| formula | space group | system | theory | remark | result | experiment |
|---|---|---|---|---|---|---|
| ZrGeSi2N4O2 | P1 | - | DFT-HSE06 | - | calculated minimum direct band gap 4.797 eV | - |
| KMgBi | P4/nmm | - | DFT-r2SCAN | doubtful | reciprocal of the direction-averaged inverse hole effective mass 0.246 m_0 | - |
| BiSbSeTe2 | - | free-standing 2D crystal | PBE+D3(BJ) | doubtful | VBM depth below vacuum 5.18 eV | - |
| Zr2NiZnAl2 | C2/m, monoclinic | (001) in-plane biaxial strain of -2% | DFT-PBEsol | - | a-axis lattice constant 9.699 Å; b-axis lattice constant 3.732 Å; length of lattice vector c 5.345 Å; density 6.190 g/cm³; average nearest-neighbor distance ⟨d_NN⟩ 2.531 Å; minimum distance from Zr to its nearest neighbors 2.763 Å | - |
| KBiZr2O6 | Amm2 | - | DFT-PBE | - | calculated band gap 3.51 eV | - |
| Ga4Sb3Bi | Cm, monoclinic | - | PET-OMat-S (machine-learned potential) | - | formation energy -0.09 eV/atom | - |
| GaBAs2 | R3m, rhombohedral | - | DFT (LDA) | - | cell volume per atom 17.6 Å³/atom | - |
| metallic silver | Fm-3m, cubic | - | DFT-r2SCAN | - | cell volume per atom 17.3 Å³/atom | volume 16.87 Å³/atom (diffraction) |
| AgCuAl2 | Cm | - | SevenNet-0 (machine-learned potential) | without LO-TO splitting | highest optical phonon frequency at Γ 308 cm⁻¹ | - |
| WMoS3Se | P3m1 | -1.6% biaxial strain in the (0001) plane | PET-OMAD-S+D3(BJ) (machine-learned potential) | - | strain energy E_s 8.117 meV atom⁻¹; direction-averaged in-plane stress σ_ip (positive for tension) -4.965 GPa | - |
| CoRhNiAl3 | P4mm, tetragonal | lattice fixed to that of IrRhNiAl3 | DFT (LDA) | - | magnetic moment 0.07 Bohr magnetons per atom | - |
| HfRu2N3 | P-3m1, trigonal | - | PET-OMat-S (machine-learned potential) | - | lowest zone-center optical phonon frequency (negative if imaginary) -137.4 cm⁻¹ | - |
| ScInAlN3 | P4mm, tetragonal | - | PBE0 | doubtful: the step to a band edge, which was taken from another method's bands, may not hold here | calculated minimum direct band gap 2.157 eV | - |
| Sr2PbMoO6 | Fm-3m, cubic | - | PET-OMat-S (machine-learned potential) | - | lowest zone-center optical phonon frequency (negative if imaginary) -199.4 cm⁻¹ | - |
| Fe9CoPtPd | Pm, monoclinic | uniaxial [001] strain of +1.6% | EAM (force field) | - | strain energy E_s 1.817 meV atom⁻¹; σ_uniaxial (tensile > 0) 3.068 GPa | - |
| TaSe2 | Pa-3 | - | PBE+D3(BJ) | - | formation energy -0.35 eV/atom | - |
| rock salt lead monoselenide | - | (001) in-plane biaxial strain of -0.8% | PET-OMat-S (machine-learned potential) | - | cell volume per atom 29.6 Å³/atom | unstrained PbSe (Fm-3m): volume 28.45 Å³/atom (120 K, diffraction) |
| Ge5OSe4 | I4/mmm, tetragonal | - | DFT-PBEsol | - | cell volume per atom 20.0 Å³/atom | - |
| AuTlCl4 | C2/m, monoclinic | - | vdW-DF-C09 | doubtful | N(E) within ~0.2 eV of E_F 0.229 states/eV per atom | - |
| Cu3Mg3P4 | P-43m, cubic | - | DFT-PBEsol | - | cell volume per atom 17.5 Å³/atom | - |
| Ni3PtSi4 | Pm, monoclinic | - | DFT-r2SCAN | - | minimum distance from Si to its nearest neighbors 2.238 Å; maximum first-shell Si–neighbour separation r_max 2.759 Å | - |
| Fe4PtNi3 | C2/m, monoclinic | (001) in-plane biaxial strain of +1% | DFT-PBEsol | - | N(E) within ~0.2 eV of E_F 0.621 states/eV per atom; electron spin polarization in an energy window around E_F -43.46 %; max. atomic spin moment m_s 2.642 Bohr magnetons; strain energy E_s 3.218 meV atom⁻¹; direction-averaged in-plane stress σ_ip (positive for tension) 4.504 GPa | - |
| La8Ni5B12 | C2/m, monoclinic | - | DFT-PBE | - | a-axis lattice constant 27.16 Å; b-axis lattice constant 3.930 Å; length of lattice vector c 8.068 Å; conventional unit cell angle β 95.00 deg | - |
| elemental chromium | Fm-3m, cubic | - | DFT-r2SCAN | - | calculated band gap 0.00 eV | Cr (Im-3m): band gap 0 eV (a metal, no gap) |